PBE predicts that In₃AlN₄ (Pm) ([010] axis strained uniaxially by -2.25%) has a volume of 14.3 Å³/atom.

PBEsol gives VNbAs₂Cl₂ (P2/m) a volume of 19.0 Å³/atom.

SCAN gives InH₂F (P4/mmm) a volume of 15.0 Å³/atom.

PBEsol gives In₂GaN₃ (P3m1) (-4.5% (0001) biaxial strain) a volume of 13.2 Å³/atom.

rVV10 gives Cu₂Bi₂SbNCl₂ (R3m) (at 1.5 GPa) a volume of 21.0 Å³/atom.

MACE-MPA-0 (machine-learned potential) gives SnSi3Ge4 (P-43m) (+1% biaxial strain in the (001) plane) a volume of 23.4 Å³/atom.

PET-OMat-S (machine-learned potential) gives alpha-tantalum a volume of 18.2 Å³/atom. In experiments on it, the volume is 18.01 Å³/atom (diffraction).

optB88-vdW predicts that BaSrZr₂O₆ (P4/mmm) (at 4.5 GPa) has a volume of 14.3 Å³/atom.